SrAl4O7 (C2/c): calculated and measured properties

Volume: experiment: 13.03 Å³/atom (diffraction) | calculated: SevenNet-0 (machine-learned potential) 13.49 Å³/atom; r2SCAN0 12.89 Å³/atom; CHGNet 0.3.0+D3(BJ) (machine-learned potential) 13.19 Å³/atom; r2SCAN+rVV10 12.99 Å³/atom; CHGNet 0.3.0 (machine-learned potential) 13.5 Å³/atom; SCAN+rVV10 12.98 Å³/atom; rigid-ion Morse (force field) 12.53 Å³/atom; PBEsol 13.09 Å³/atom; HSE06 13.1 Å³/atom; r²SCAN 13.09 Å³/atom